{"compound": "NiCoFe₂", "space_group": "P4/mmm", "method": "PET-OMat-S (machine-learned potential)", "average volume per atom [Å³ per atom]": 10.4}
{"compound": "magnesium silicon nitride (MgSiN₂)", "space_group": "P3m1", "system": "on the lattice of MgGeN2", "method": "PBEsol", "calculated minimum direct band gap [eV]": 1.035, "experiment": "MgSiN2 (Pna21): smallest direct gap 6.35 eV (film, optical transmittance)"}
{"compound": "willemite-II silicon nitride", "method": "PBE", "remark": "doubtful: it includes the strain energy of another functional's geometry", "E_f [eV/atom]": -0.99, "experiment": "Si3N4 (β, P63): formation enthalpy -827.8 kJ/mol"}
{"compound": "ZnMgCd₂S₄", "space_group": "P222₁", "method": "MACE-MPA-0 (machine-learned potential)", "average volume per atom [Å³ per atom]": 23.8}
{"compound": "MnAgLiO₂", "space_group": "C2/c", "method": "PBE+U", "lattice constant a [angstrom]": 7.385, "lattice constant b [angstrom]": 9.291, "cell length c [angstrom]": 5.105, "conventional unit-cell parameter β [deg]": 133.0}
{"compound": "V3NbC3Si", "space_group": "Immm", "method": "PET-OMAD-S (machine-learned potential)", "average volume per atom [Å³ per atom]": 10.8}
{"compound": "SnTiBa₂O₆", "space_group": "Fm3̄m", "method": "PBEsol", "E_f [eV/atom]": -2.78}
{"compound": "ordered Ge₀.₅Si₀.₅O₂", "space_group": "P3̄m1", "system": "at 2 GPa", "method": "PBE", "electron band mass [m_0]": 0.48}
{"compound": "3C-SiC", "space_group": "F-43m", "system": "-1.5% uniaxial strain along [001], other dimensions held", "method": "non-SCC DFTB (tight binding)", "remark": "without LO-TO splitting", "highest Γ-point phonon frequency [cm^-1]": 807, "experiment": "unstrained SiC (3C (zinc blende), F-43m): highest zone-centre phonon 797.5 cm⁻¹ (292 K, FTIR reflectance)"}
{"compound": "Si₂CGe", "space_group": "P3m1", "method": "r2SCAN", "remark": "without LO-TO splitting", "highest Γ-point phonon frequency [cm^-1]": 720}
{"compound": "Ta₃Zr₂C₅", "space_group": "R3̄m", "system": "-3.6% biaxial strain in the (0001) plane", "method": "SCAN", "density of states N(E) averaged over approximately E_F ± 0.2 eV [states/eV per atom]": 0.249}
{"compound": "Ni₂SrAs₂", "space_group": "I4/mmm", "method": "MACE-MPA-0 (machine-learned potential)", "average volume per atom [Å³ per atom]": 17.9}
{"compound": "TiMnCl₆", "system": "ultrathin sheet, -1.2% biaxial strain in its plane", "method": "PBE+D2", "largest local spin magnetic moment μ_spin [μ_B]": 4.179}
{"compound": "Mg₂AsBr", "space_group": "R3̄m", "method": "PBE", "average volume per atom [Å³ per atom]": 23.3}
{"compound": "Ga₂InSb₃", "space_group": "Cm", "system": "Cm order with 44% unlike pairs", "method": "SevenNet-0 (machine-learned potential)", "VRH shear modulus G [GPa]": 13.51, "VRH-averaged elastic modulus E [GPa]": 36.20, "isotropic Poisson ratio (VRH)": 0.340, "Vickers hardness H_V from an empirical formula [GPa]": 2.040, "v_L (polycrystal) [km/s]": 3.234, "shear sound speed (polycrystalline) [km/s]": 1.593}
{"compound": "Tl2CdGeTe4", "space_group": "I-42m", "system": "+2% uniaxial strain along [001], other dimensions held", "method": "PBE", "remark": "without LO-TO splitting", "highest Γ-point phonon frequency [cm^-1]": 204}
{"compound": "vanadium nitride (VN)", "space_group": "Fm3̄m", "method": "PBE", "average volume per atom [Å³ per atom]": 8.8, "experiment": "volume 8.82 Å³/atom (293 K, diffraction)"}
{"compound": "TaPd₃", "space_group": "I4/mmm", "system": "on the lattice of Pd3Cu", "method": "PBEsol", "elastic Debye temperature θ_D [K]": 413.3}
{"compound": "ordered W₀.₂₅Mo₀.₇₅Te₂", "space_group": "Pmm2", "method": "LDA", "remark": "doubtful", "electron band mass [m_0]": 0.44}
{"compound": "Zn₂Mg", "space_group": "C2/m", "method": "MACE-MPA-0 (machine-learned potential)", "E − E(P63/mmc) [meV/atom]": 82.40}
{"compound": "hexagonal tantalum diboride", "system": "on the lattice of MoB2", "method": "r2SCAN", "average nearest-neighbor distance [angstrom]": 1.966, "mean distance d_avg of the 12 nearest atoms from the Ta site [angstrom]": 2.410}
{"compound": "ordered W₀.₅Mo₀.₅S₂", "system": "ultrathin sheet, +1% biaxial strain in its plane", "method": "LDA", "elastic strain energy [meV/atom]": 3.034, "mean in-plane 2D stress (positive = tensile) [N/m]": 1.788}
{"compound": "BN", "space_group": "P-6m2", "method": "rev-vdW-DF2", "lattice constant a [angstrom]": 2.511, "cell length c [angstrom]": 6.478, "mass density [g/cm^3]": 2.331, "average nearest-neighbor distance [angstrom]": 1.449, "distance from boron to the closest atom in its first coordination shell [angstrom]": 1.449, "longest B bond length in the first coordination shell [angstrom]": 1.449, "experiment": "a = 2.504, c = 6.661 Å (α, hexagonal); BN (cubic (β), F-43m): density 3480 kg/m³, or 3.48 g/cm³"}
{"compound": "Ca₂BaF₆", "space_group": "P3̄m1", "system": "P-3m1 order with 17% unlike pairs", "method": "PET-MAD-S 1.6+D3(BJ) (machine-learned potential)", "E_f [eV/atom]": -4.24}
{"compound": "zinc blende ZnS", "space_group": "F4̄3m", "method": "GW (G0W0 from PBE)", "calculated minimum direct band gap [eV]": 3.510, "experiment": "band gap 3.68 eV (cubic, 298 K)"}
{"compound": "Cr₃CBi", "space_group": "Cmcm", "method": "PBE", "E_f [eV/atom]": 0.28}
{"compound": "PbGeO₄", "space_group": "Cmmm", "system": "on the lattice of SnGeO4", "method": "r2SCAN", "calculated minimum direct band gap [eV]": 0.363}
{"compound": "Mg₅PbS₃Se₃", "space_group": "Cm", "system": "at 8 GPa", "method": "LDA", "average volume per atom [Å³ per atom]": 21.1}
{"compound": "SnCd₂Pb₂Te₅", "space_group": "R3m", "system": "+0.75% biaxial strain in the (0001) plane", "method": "PBEsol", "average volume per atom [Å³ per atom]": 30.4}
{"compound": "ZnMgGe₂O₆", "space_group": "R3", "method": "MACE-MPA-0 (machine-learned potential)", "K_0 [GPa]": 159}
{"compound": "Cr₄AlCuS₈", "space_group": "F4̄3m", "method": "CHGNet 0.3.0 (machine-learned potential)", "remark": "without LO-TO splitting", "highest Γ-point phonon frequency [cm^-1]": 320}
{"compound": "rock salt nickel hydride", "method": "PBE", "remark": "doubtful", "density of states N(E) averaged over approximately E_F ± 0.2 eV [states/eV per atom]": 0.419}